{"compound": "KNaTiF6", "space_group": "P312", "method": "WC", "formation energy [eV per atom]": -3.23}
{"compound": "tin disulfide", "space_group": "R-3m", "system": "biaxial ε∥ = -1.6%, (0001) plane", "method": "HSE06+D3(BJ)", "lowest optical phonon at the zone centre (negative if imaginary) [cm⁻¹]": 27.24}
{"compound": "HgBeS2", "space_group": "P-4m2", "method": "vdW-DF3-opt2", "hole mass (harmonic mean over directions) [m_e]": 0.299, "shear modulus (Hill average) [GPa]": 29.13, "Young's modulus (Hill average) [GPa]": 77.19, "elastic constant C11 [GPa]": 115.5, "elastic constant C12 [GPa]": 35.50}
{"compound": "Cd2STe", "space_group": "I41/amd", "method": "r2SCAN meta-GGA", "formation energy [eV per atom]": -0.52}
{"compound": "PbIn2I3Cl3", "space_group": "P1", "method": "DFT-LDA", "remark": "doubtful: it includes the strain energy of another functional's geometry", "formation energy [eV per atom]": -0.98}
{"compound": "zinc-blende BP", "space_group": "F-43m", "system": "-1.2% uniaxial strain along [001]", "method": "DFT-LDA", "theoretical smallest direct gap [eV]": 3.255, "experiment": "BP (F-43m): smallest direct gap 4.25 eV (film, photo- and electroreflectance)"}
{"compound": "hexagonal tantalum diboride", "method": "HISS+SOC", "theoretical band gap [eV]": 0.00, "experiment": "band gap 0 eV (metallic, no gap)"}
{"compound": "VHf3C4", "space_group": "I4/mmm", "method": "BEEF-vdW", "density of states within about 0.2 eV of the Fermi level [states/eV per atom]": 0.369}
{"compound": "Cu2Hf", "space_group": "P6/mmm", "system": "biaxial ε∥ = +1.5%, (0001) plane", "method": "DFT (PBEsol)", "lowest optical phonon at the zone centre (negative if imaginary) [cm⁻¹]": 115.9}
{"compound": "WNb3", "space_group": "Pm-3n", "method": "HSE12", "volume [Å³ per atom]": 17.6}
{"compound": "Ti2MgO4 spinel", "space_group": "Fd-3m", "system": "biaxially strained by +3% in the (110) plane, cell otherwise fixed", "method": "GFN1-xTB (tight binding)", "lowest optical phonon at the zone centre (negative if imaginary) [cm⁻¹]": 35.89}
{"compound": "Al5P4Sb", "space_group": "I-4", "method": "DFT (PBEsol)", "transverse speed of sound in a polycrystal [km/s]": 3.798, "elastic Debye temperature [K]": 449.7}
{"compound": "Al4In2N3As3", "space_group": "P3m1", "method": "r2SCAN-L", "formation energy [eV per atom]": -0.41}
{"compound": "InCuSiS4", "space_group": "I-4", "system": "biaxial ε∥ = -0.5%, (001) plane", "method": "DFT (PBEsol)", "remark": "without LO-TO splitting", "highest zone-center phonon [cm⁻¹]": 515}
{"compound": "magnesium metasilicate post-perovskite", "space_group": "Cmcm", "system": "uniaxial strain ε = +1% along [010]", "method": "r2SCAN+D4", "static dielectric constant": 14.1, "experiment": "unstrained MgSiO3 (phase not stated): static permittivity 6 (ceramic, at 1 MHz)"}
{"compound": "Be3HgSe4", "space_group": "P-43m", "method": "DFT (PBEsol)", "formation energy [eV per atom]": -0.57}
{"compound": "IrMgNaH6", "space_group": "F-43m", "method": "TASK", "remark": "doubtful", "hole mass (harmonic mean over directions) [m_e]": 1.959}
{"compound": "Sn2RbCsF6", "space_group": "Amm2", "method": "DFT (PBEsol)", "lowest optical phonon at the zone centre (negative if imaginary) [cm⁻¹]": 20.97, "mean electronic relative permittivity": 2.873, "long-wavelength refractive index (mean over directions)": 1.695}
{"compound": "TlKTeSe4", "space_group": "Cm", "system": "biaxial ε∥ = +2.4%, (001) plane", "method": "DFT (PBEsol)", "theoretical band gap [eV]": 0.47}
{"compound": "Au4Ag4Ge", "space_group": "I4/mmm", "method": "HSE06 hybrid DFT", "volume [Å³ per atom]": 17.6}
{"compound": "Ti2Se", "space_group": "P4/nmm", "method": "r2SCAN meta-GGA", "phonon-limited resistivity at 300 K [μΩ cm]": 48.1}
{"compound": "Na2CuAsTe4", "space_group": "I-42m", "method": "DFT (PBEsol)", "density of states within about 0.2 eV of the Fermi level [states/eV per atom]": 0.684}
{"compound": "TaRbF3", "space_group": "Pm-3m", "system": "biaxial ε∥ = -0.75%, (001) plane", "method": "r2SCAN meta-GGA", "remark": "without LO-TO splitting", "highest zone-center phonon [cm⁻¹]": 462}
{"compound": "Zn4Cu3Ti", "space_group": "P4/mmm", "method": "SevenNet-l3i5 (machine-learned potential)", "remark": "doubtful: it relaxed to a cell whose proportions differ from the given one's by over 8%", "elastic constant C44 [GPa]": 43.55, "Poisson's ratio (Hill average)": 0.392, "longitudinal speed of sound in a polycrystal [km/s]": 4.494, "transverse speed of sound in a polycrystal [km/s]": 1.893, "elastic Debye temperature [K]": 265.3}
{"compound": "PbCa3Te2Br4", "space_group": "Pm", "method": "DFT-LDA", "remark": "doubtful: it includes the strain energy of another functional's geometry", "energy of mixing from Pb2TeBr2 and Ca2TeBr2 in the R-3m structure [meV/atom]": 0.994}
{"compound": "LiCsTeCl6", "space_group": "P312", "method": "DFT-LDA", "volume [Å³ per atom]": 30.3}
{"compound": "Heusler InPd2Ti", "method": "HISS", "theoretical band gap [eV]": 0.00}
{"compound": "Mn3V2", "space_group": "Fmmm", "method": "DFT (PBEsol)", "volume [Å³ per atom]": 11.2}
{"compound": "Ni2V2CaBaSb4", "space_group": "C222", "method": "mBEEF", "remark": "doubtful: it includes the strain energy of another functional's geometry", "energy of mixing from BaVNiSb2 and CaVNiSb2 in the I-4m2 structure [meV/atom]": 20.29}
{"compound": "SrTiO3", "space_group": "R-3", "method": "HSE06 hybrid DFT", "theoretical band gap [eV]": 5.40, "experiment": "SrTiO3 (Pm-3m): band gap 3.2 eV (powder, photoelectrochemical photocurrent spectrum)"}
{"compound": "Co2MnLu2", "space_group": "Immm", "method": "DFT (PBEsol)", "lowest optical phonon at the zone centre (negative if imaginary) [cm⁻¹]": 104.6}
{"compound": "AlTi2N MAX phase", "system": "uniaxial strain ε = -2% along [1-100]", "method": "DFT (PBEsol)", "remark": "without LO-TO splitting", "highest zone-center phonon [cm⁻¹]": 640}